BaSr4Mn5O15 in R-3m; PBE+U; volume per atom: 11.9 Å³/atom
cadmium fluoride in P42/mnm, in the HgF2 lattice; r2SCAN+rVV10; theoretical electronic band gap: 3.07 eV [experiment: unstrained CdF2 (Fm-3m): band gap = 8.0 eV (approximate)]
chalcopyrite copper gallium diselenide in I-42d, under uniaxial strain of +1% in the [001] direction; PBEsol; unit-cell edge length a: 5.548 angstrom; lattice constant c: 11.19 angstrom; theoretical density: 5.616 g cm⁻³; ⟨d_NN⟩: 2.396 angstrom; distance from gallium to the closest atom in its first coordination shell: 2.436 angstrom; d_max from Ga to its first coordination shell: 2.436 angstrom [experiment: unstrained CuGaSe2 (chalcopyrite, I-42d): a = 5.6 Å (X-ray diffraction), density = 5.56 g/cm³]
zinc-blende gallium nitride; PBEsol; E_f: -0.58 eV/atom [experiment: GaN (P63mc): formation enthalpy = -160 kJ/mol (298 K, thermochemical tables)]
rhenium ditelluride in P-3m1; LDA; E_f: 0.30 eV/atom
Cd5S2Se2Te in I-4m2; SCAN (remark: doubtful: it includes the strain energy of another functional's geometry); E_f: -0.67 eV/atom
Na5Mn2Ni5O12 in C2; PBE+U; maximum spin magnetic moment on a single atom: 3.260 Bohr magnetons
Fe2Co3Ni3 in P-4m2; PBE; DOS within ~0.2 eV of E_F: 0.779 states/eV per atom; spin polarisation in the vicinity of the Fermi level: -57.22 %; maximum spin magnetic moment on a single atom: 2.760 Bohr magnetons
Mo4GaSe4S4 in Cm, under uniaxial strain of -2.25% in the [001] direction; PBE; maximum spin magnetic moment on a single atom: 0.237 Bohr magnetons
YInN2 in P-3m1; HSE06@PBE; theoretical minimum direct energy gap: 1.957 eV
Mn2SiGe in P21, +2.25% shear deformation between [100] and [010]; MACE-MPA-0 (machine-learned potential); energy difference ΔE with respect to the unstrained lattice: 1.888 meV atom⁻¹; stress in shear: 2.139 GPa
berlinite aluminum phosphate, +3.6% shear deformation between [1-100] and [11-20]; PET-OMAD-S (machine-learned potential); energy difference ΔE with respect to the unstrained lattice: 1.360 meV atom⁻¹; stress in shear: 0.950 GPa
Pt2PdNiSi4 in Pm; PBE; DOS within ~0.2 eV of E_F: 0.300 states/eV per atom
CoPt2NiSi2 in R3m, P = 5 GPa; PBEsol; theoretical electronic band gap: 0.00 eV
BaSrZrSnO6 in F-43m, -1.2% equibiaxial strain in (001); PBEsol; energy difference ΔE with respect to the unstrained lattice: 4.686 meV atom⁻¹; mean in-plane stress σ_∥ (positive = tensile): -4.435 GPa
SiGeN2O in Cc, under uniaxial strain of +2% in the [100] direction; PET-MAD-S 1.6+D3(BJ) (machine-learned potential); energy difference ΔE with respect to the unstrained lattice: 3.270 meV atom⁻¹; σ (uniaxial, tension positive): 4.211 GPa